[r²SCAN+D3(BJ)] 2H-TaS2, uniaxial [11-20] strain of +1.5%: lowest zone-center optical phonon frequency (negative if imaginary) = 25.29 cm^-1
[r²SCAN+SOC] IrPtSn4 (space group P4/mmm), under biaxial strain of +1.6% in the (001) plane (remark: doubtful): E(ε) − E(0) = 4.908 meV/atom
[HSE06] Ga3AlP3As (space group Amm2): cell volume per atom = 21.0 Å³/atom
[PBEsol+DMFT] TaMoSe2Te2 (space group P3m1), under biaxial strain of -1.6% in the (0001) plane: largest persistent d-electron local moment in the paramagnet = 0.049 μB, maximum short-time (τ = 0) d-shell moment = 1.778 μB, quasiparticle mass enhancement = 1.002
[SG4] AgSb3 (space group P4/mmm): calculated energy gap = 0.00 eV
[rVV10] H2AlCoO4 (space group Cm): shear modulus (VRH average) = 70.67 GPa, Hill-averaged Young's modulus = 175.1 GPa, maximum phonon frequency at Γ (simulation cell) = 3142 cm^-1, mixing energy relative to HCoO2 and HAlO2 in the Cmc21 structure = 2.526 meV/atom, Voigt-Reuss-Hill Poisson ratio ν_VRH = 0.239
[r²SCAN] CaCdGa3 (space group I-4m2): electronic density of states near the Fermi level (within about 0.2 eV) = 0.204 states/eV per atom
[PBEsol] W2Ru6AlGa3 (space group I4mm): electronic density of states near the Fermi level (within about 0.4 eV) = 0.568 states/eV per atom, maximum phonon frequency at Γ (simulation cell) = 322.3 cm^-1
[r²SCAN+D3(BJ)-ATM] Li2Al2S3Se (space group C2): cell volume per atom = 20.3 Å³/atom
[PBEsol] Mn3Ge (space group I4/mmm), +0.5% biaxial strain in the (100) plane (remark: not the ground state): magnetization M = 1.17 Bohr magnetons per atom; vs observed: unstrained Mn3Ge (D0_22, I4/mmm): saturation moment per atom 0.23 μB (298 K, composition Mn3.4Ge)
[r²SCAN] Cd3HgZn2Se6 (space group P3m1): CBM effective mass = 0.08 m0
[optB86b-vdW] Ti2Co3NiAl6 (space group I4mm): cell volume per atom = 13.0 Å³/atom
[SCAN+rVV10] BaCaB2O5 (space group C2): calculated energy gap = 4.97 eV
[WC] 3C-SiC (space group F-43m): cell volume per atom = 10.4 Å³/atom; vs observed: volume 10.35 Å³/atom (diffraction)
[r²SCAN] YRh (space group P63/mmc): electronic density of states near the Fermi level (within about 0.2 eV) = 0.425 states/eV per atom, ⟨v_F⟩ = 4.571 10⁵ m/s, unscreened plasma energy averaged over polarisation directions = 3.587 eV, in-plane Drude plasma frequency = 3.493 eV, unscreened plasma frequency along c = 3.769 eV, direction-averaged ρλ = 19.75 10⁻¹⁶ Ω m²
[HSE06+BSE] AlBN2 (space group P-4m2): refractive index n at 589 nm with electron-hole interaction = 2.134
[PET-MAD-S 1.6 (machine-learned potential)] GaIn2P3 (space group Imm2): formation enthalpy = -0.41 eV atom⁻¹
[r²SCAN] vacancy-ordered double perovskite Cs2TiBr6, constrained to the Cs2ZrBr6 lattice (remark: without LO-TO splitting): highest phonon wavenumber at q = 0 (without LO–TO splitting) = 248 cm^-1
[r²SCAN] InGaAl2B2Sb6 (space group Cm): ρ = 5.177 g/cc, average distance from each atom to its closest neighbor = 2.493 Å, length of lattice vector a = 22.13 Å, unit-cell parameter b = 4.184 Å, lattice constant c = 7.268 Å, β (conventional cell) = 109.2 deg
[r²SCAN] ordered CaAs0.25P2.75 (space group P1), under biaxial strain of -2% in the (100) plane: calculated E_g^dir = 1.562 eV
[LDA] AlB3N4 (space group P-4m2), +3.6% biaxial strain in (001), no Poisson relaxation: E(ε) − E(0) = 41.16 meV/atom, avg. in-plane stress (+ = tension) = 25.03 GPa
[HSE06] Sc2B2AlN5 (space group R3m): calculated energy gap = 1.39 eV
[MS-B86bl] Sr3AsIBr2 (space group P4/mmm): harmonic average of the effective mass of holes over crystal directions = 0.471 m0
[HSE06] TiCr2 (space group Fd-3m): lowest zone-center optical phonon frequency (negative if imaginary) = 242.8 cm^-1
[PET-OMat-S (machine-learned potential)] ordered GaAs0.25Sb0.75 (space group P3m1), constrained to the In4AsSb3 lattice (remark: without LO-TO splitting): highest phonon wavenumber at q = 0 (without LO–TO splitting) = 180 cm^-1
[PBEsol] TaRh2B4 (space group Immm): cell volume per atom = 9.4 Å³/atom
[PBEsol] SrLaN4 (space group C2): speed of sound (longitudinal, polycrystalline) = 5.128 km s⁻¹, transverse elastic wave velocity in the polycrystal = 2.751 km s⁻¹, Debye temperature from elastic constants = 375.1 K
[HSE06] CdHg2S3 (space group Cmc21): calculated energy gap = 1.05 eV
[PBEsol+SOC] Cs2KMoBrF5 (space group I4mm), under biaxial strain of -3% in the (001) plane: maximum local spin moment = 2.484 μB, maximum magnitude of the site-projected orbital moment = 0.077 μB
[PBEsol] RbHS (space group P21/m), under biaxial strain of +1.5% in the (010) plane: cell volume per atom = 25.9 Å³/atom
[LDA] CSi9 (space group Imm2): cell volume per atom = 17.4 Å³/atom
[PET-OMat-S (machine-learned potential)] Y6Zn3AlGa2 (space group Immm), [001] axis strained by +3.6%, remaining dimensions unchanged: lowest zone-center optical phonon frequency (negative if imaginary) = 61.52 cm^-1